Simulation summary

Crystal & Space group & Case & Functional & Remark & Result & measured \\
\hline
ordered Ga0.75Al0.25P0.75As0.25 & Amm2 & +2.4% [100] uniaxial strain & PW91 & - & theoretical smallest direct gap 1.149 eV & - \\
LuTaPtZn & P4mm & - & r2SCAN & - & formation energy -0.45 eV/atom & - \\
ordered Sn0.5Si0.5O2 & C2 & -0.8% [010] uniaxial strain & PBEsol & - & electron effective mass 0.63 m_e & - \\
Zr2HfSnTe8 & P2/m & - & PBE & - & formation energy -0.65 eV/atom & - \\
ordered Ca0.5Sr0.5TiO3 & Pmm2 & +0.75% [100] uniaxial strain & rigid-ion Morse (force field) & doubtful & volume 11.8 Å³/atom & - \\
KMgBi & P4/nmm & - & PBEsol & - & lowest optical phonon at the zone centre (negative if imaginary) 54.07 cm⁻¹ & - \\
ordered PbZr0.5Ti0.5O3 & Pmm2 & biaxial ε∥ = +1%, (100) plane & MACE-MPA-0 (machine-learned potential) & doubtful: it relaxed to a cell whose proportions differ from the given one's by over 8% & energy relative to the unstrained cell 0.995 meV/atom; mean in-plane stress, positive in tension 1.057 GPa & - \\
α-SnO & P4/nmm & biaxial ε∥ = +2%, (001) plane & r2SCAN+D3(BJ) & - & volume 17.7 Å³/atom & unstrained SnO (P4/nmm): volume = 17.46 Å³/atom (diffraction) \\